Compound	Space group	System	Functional	Remark	Result	measured
HgSbP(11-20) slab	P3m1	5.8 Å film	r2SCAN	-	electron affinity χ 3.79 eV	-
Ti4Ni7AgAl4	P-43m	-	EAM (force field)	-	maximum zone-centre vibrational frequency of the computational cell 311.1 cm⁻¹; energy of mixing ΔE_mix (reference states: TiAg2Al and TiNi2Al, both in space group Fm-3m) 23.22 meV/atom	-
CrCo5As	P4/mmm	Rh-for-Co substitution (12-fold site), 1 in 20	TM	doubtful	N(E) within ~0.4 eV of EF 1.017 states/eV per atom; degree of spin polarisation around EF -55.00 %; total spin magnetic moment of the cell 6.799 μ_B; maximum site-projected spin moment 1.589 μ_B	-
PtNi3Al4(100) slab	I4/mmm	6.2 Å film	HSE06	-	work function Φ 4.88 eV	-
PbFCl-type CeOCl	P4/nmm	-	MACE-MPA-0 (machine-learned potential)	-	cell volume per atom 18.8 Å^3/atom	volume 19.08 Å³/atom (diffraction)
V4ZnAlC2(11-20) slab	P-6m2	4.3 Å film	PBEsol	-	work function Φ 4.14 eV	-
Ag3TeSe3F	R3m	-	SevenNet-0 (machine-learned potential)	-	cell volume per atom 26.9 Å^3/atom	-
Cd3ZnSe2Te2	R3m	-	HISS	-	calculated maximum bandgap in the neighbourhood of the Fermi energy 1.437 eV; calculated highest occupied to lowest unoccupied eigenvalue gap 1.437 eV	-